When RbBr (Fm-3m) is measured, the volume is 40.65 Å³/atom (diffraction).
Task: estimate the PET-OMAD-S (machine-learned potential) result for rocksalt RbBr [Fm-3m].
Answer: volume 40.1 Å³ per atom

Q: What does PBEsol give for HfP2 [P6/mmm]?
A: The volume is 15.6 Å³ per atom.

In the lab, ScAuSn (F-43m) shows a volume of 22.04 Å³/atom (diffraction).
Q: What does PET-MAD-S 1.6 (machine-learned potential) give for half-Heusler ScAuSn?
A: The volume is 22.5 Å³ per atom.

When unstrained CaS (Fm-3m) is measured, the volume is 23.03 Å³/atom (diffraction).
Task: estimate the LDA result for NaCl-type CaS ((001) plane strained biaxially by -1.5%).
Answer: volume 21.0 Å³ per atom

As measured, unstrained Li (Im-3m) has a volume of 21.05 Å³/atom (20 K, diffraction).
Task: estimate the PBEsol result for bcc Li ((001) plane strained biaxially by -0.8%).
Answer: volume 20.3 Å³ per atom

Q: What does optB88-vdW give for MgZnO2 [P-6m2] ((0001) plane strained biaxially by -2%)?
A: The volume is 11.3 Å³ per atom.

Task: estimate the PBE result for Mg4SnSi [P4/mmm].
Answer: volume 23.7 Å³ per atom

Q: What does PET-OMat-S (machine-learned potential) give for YNi2P2 [I4/mmm]?
A: The volume is 14.1 Å³ per atom.